{"compound": "La₆SnGe₂S₁₄", "space_group": "No. 143", "method": "r2SCAN meta-GGA", "shear elastic modulus [GPa]": 30, "modulus of elasticity [GPa]": 77}
{"compound": "K2MgI2Br2", "space_group": "I4/mmm", "method": "r2SCAN meta-GGA", "shear elastic modulus [GPa]": 9, "modulus of elasticity [GPa]": 23}
{"compound": "Ba₂PdSi", "space_group": "No. 160", "method": "r²SCAN+rVV10", "shear elastic modulus [GPa]": 6, "modulus of elasticity [GPa]": 16}
{"compound": "Na₂NiRh₃Si₄", "space_group": "No. 25", "method": "r²SCAN+rVV10", "shear elastic modulus [GPa]": 37, "modulus of elasticity [GPa]": 97}
{"compound": "Mn₄Si₃P", "space_group": "No. 146", "method": "r2SCAN meta-GGA", "shear elastic modulus [GPa]": 113, "modulus of elasticity [GPa]": 281}
{"compound": "Ni₁₂FeO₁₃", "space_group": "No. 148", "method": "r²SCAN+U", "shear elastic modulus [GPa]": 101, "modulus of elasticity [GPa]": 261}
{"compound": "In4GaAl3P8", "space_group": "P1", "method": "r²SCAN+rVV10", "shear elastic modulus [GPa]": 42, "modulus of elasticity [GPa]": 106}
{"compound": "Cu2O", "space_group": "I41/amd", "method": "r2SCAN meta-GGA", "shear elastic modulus [GPa]": 27, "modulus of elasticity [GPa]": 73, "experimental value": "Cu2O (Pn-3m): Young's modulus = 30.1 GPa; Cu2O (cuprite, Pn-3m): shear modulus = 10.35 GPa"}
{"compound": "Ti2BN", "space_group": "P63/mmc", "method": "r2SCAN meta-GGA", "shear elastic modulus [GPa]": 166, "modulus of elasticity [GPa]": 404}
{"compound": "CsBa₂₀O₂₀", "space_group": "No. 65", "method": "r²SCAN+rVV10", "shear elastic modulus [GPa]": 21, "modulus of elasticity [GPa]": 54}
{"compound": "Nd₂Ni₂In", "space_group": "No. 141", "method": "r2SCAN meta-GGA", "shear elastic modulus [GPa]": 32, "modulus of elasticity [GPa]": 84}
{"compound": "NaSc2Ti6Mo2N11", "space_group": "R-3m", "method": "r2SCAN meta-GGA", "shear elastic modulus [GPa]": 155, "modulus of elasticity [GPa]": 383}
{"compound": "SnSiO3", "space_group": "P2/c", "method": "DFT (PBEsol)", "shear elastic modulus [GPa]": 31, "modulus of elasticity [GPa]": 74}
{"compound": "Sr₂Eu₂Te₃", "space_group": "No. 166", "method": "r²SCAN+rVV10", "shear elastic modulus [GPa]": 18, "modulus of elasticity [GPa]": 45}
{"compound": "Ni₃Cu₆Ag₂Au₂Al₆", "space_group": "No. 139", "method": "r2SCAN meta-GGA", "shear elastic modulus [GPa]": 50, "modulus of elasticity [GPa]": 134}
{"compound": "Nb₄P₂S₂₁", "space_group": "No. 5", "method": "r²SCAN+rVV10", "shear elastic modulus [GPa]": 9, "modulus of elasticity [GPa]": 24}
{"compound": "La₄RhTe₃", "space_group": "No. 13", "method": "r²SCAN+rVV10", "shear elastic modulus [GPa]": 24, "modulus of elasticity [GPa]": 61}
{"compound": "dithallium sulfide", "space_group": "No. 227", "method": "r²SCAN+rVV10", "shear elastic modulus [GPa]": 9, "modulus of elasticity [GPa]": 23}
{"compound": "Ni₆Ag₃Cd₂In₁₃", "space_group": "No. 156", "method": "r2SCAN meta-GGA", "shear elastic modulus [GPa]": 35, "modulus of elasticity [GPa]": 92}
{"compound": "Sc₃Hf₄N₈", "space_group": "No. 166", "method": "r2SCAN meta-GGA", "shear elastic modulus [GPa]": 115, "modulus of elasticity [GPa]": 292}
{"compound": "Ti₂Re₂Rh₂AlSi₂", "space_group": "No. 139", "method": "r2SCAN meta-GGA", "shear elastic modulus [GPa]": 119, "modulus of elasticity [GPa]": 305}
{"compound": "Sc2GaAlTe6", "space_group": "Pmn21", "method": "r2SCAN meta-GGA", "shear elastic modulus [GPa]": 15, "modulus of elasticity [GPa]": 37}
{"compound": "ordered Hf₂.₅Ti₀.₅C₂", "space_group": "No. 12", "method": "r2SCAN meta-GGA", "shear elastic modulus [GPa]": 95, "modulus of elasticity [GPa]": 242}
{"compound": "RaSmCdPSe₂", "space_group": "No. 63", "method": "r²SCAN+rVV10", "shear elastic modulus [GPa]": 30, "modulus of elasticity [GPa]": 75}
{"compound": "lithium metastannate", "space_group": "No. 151", "method": "r2SCAN meta-GGA", "shear elastic modulus [GPa]": 80, "modulus of elasticity [GPa]": 198}
{"compound": "Tl₂BaSiS₄", "space_group": "No. 14", "method": "r²SCAN+rVV10", "shear elastic modulus [GPa]": 11, "modulus of elasticity [GPa]": 30}
{"compound": "Co2Pt9", "space_group": "P-3m1", "method": "r2SCAN meta-GGA", "shear elastic modulus [GPa]": 66, "modulus of elasticity [GPa]": 181}
{"compound": "RuSi", "space_group": "Pnma", "method": "r2SCAN meta-GGA", "shear elastic modulus [GPa]": 115, "modulus of elasticity [GPa]": 297}
{"compound": "Ba₂Pt", "space_group": "No. 136", "method": "r2SCAN meta-GGA", "shear elastic modulus [GPa]": 11, "modulus of elasticity [GPa]": 29}
{"compound": "ScCo₂P₂", "space_group": "No. 139", "method": "r2SCAN meta-GGA", "shear elastic modulus [GPa]": 106, "modulus of elasticity [GPa]": 264}
{"compound": "Fe2Ga", "space_group": "I4/mmm", "method": "r2SCAN meta-GGA", "shear elastic modulus [GPa]": 65, "modulus of elasticity [GPa]": 172}
{"compound": "V₃Ni₉Cu₂", "space_group": "No. 65", "method": "r2SCAN meta-GGA", "shear elastic modulus [GPa]": 100, "modulus of elasticity [GPa]": 260}